How well do first-principles methods describe CaTa2O6 (Pnma)?

Volume. Calculations give 13.14 Å³/atom with RPBE, 12.75 Å³/atom with DFT (PBE), 12.48 Å³/atom with revPBE+D3, 12.25 Å³/atom with r2SCAN0, 12.14 Å³/atom with HSEsol, 12.4 Å³/atom with r2SCAN meta-GGA, 12.44 Å³/atom with HSE06 hybrid DFT, 11.92 Å³/atom with DFT-LDA, 12.77 Å³/atom with B3LYP, 12.34 Å³/atom with r2SCANh, 13.04 Å³/atom with revPBE, 12.44 Å³/atom with PBE0, 12.3 Å³/atom with DFT (PBEsol) and 12.32 Å³/atom with r2SCAN+D4. Measurements give 12.41 Å³/atom (diffraction).